DFT results

Task: estimate the DFT (r2SCAN) result for monoclinic Na3Ag2Cu(CN)6 (C2/m).
Answer: mass density 2.76 g/cm^3 and energy of cohesion 4.88 eV/atom

Task: estimate the DFT (r2SCAN) result for Sr2Mn2O5 (Pbam).
Answer: mass density 5.40 g/cm^3, formation energy ΔEcp relative to the most competing phases -26 meV atom⁻¹ and energy of cohesion 5.32 eV/atom

Task: estimate the DFT (r2SCAN) result for VO (P63/mmc).
Answer: total magnetic moment per atom 0.00 μB/atom

Task: estimate the DFT (PBE) result for cubic Y3InN (Pm-3m).
Answer: total magnetic moment per atom 0.00 μB/atom

Task: estimate the r²SCAN+rVV10 result for orthorhombic Li2CoBr2Cl2 (Imma).
Answer: ΔHf -1.45 eV/atom

Task: estimate the r²SCAN, on the structure from r²SCAN+rVV10 result for monoclinic Ba(OH)2·H2O (Pm).
Answer: high-frequency dielectric constant calculated with r2SCAN 2.77

Task: estimate the DFT (r2SCAN) result for rhombohedral Tl2Ba(SeO4)2 (R-3m).
Answer: cell volume per atom 17.0 Å³ per atom

Q: What does DFT (r2SCAN) give for hexagonal La3Pt5Si (P-62m)?
A: The cell volume per atom is 22.5 Å³ per atom.

Q: What does DFT (r2SCAN) give for orthorhombic BaIn2Se4 (Cccm)?
A: The calculated E_gap is 2.39 eV.
In experiments on BaIn2Se4 (Fddd), the band gap is 2.62 eV (single crystal, 11 K, optical energy gap).

Q: What does DFT (r2SCAN) give for AcPt2Sn2 (P21/m)?
A: The total magnetic moment per atom is 0.00 μB/atom.

Task: estimate the DFT (r2SCAN) result for trigonal RbLaEuF6 (P3).
Answer: cell volume per atom 15.8 Å³ per atom

Q: What does hybrid DFT (HSE06) give for tetragonal KLi2NbO4 (I-42m)?
A: The calculated E_gap is 6.54 eV.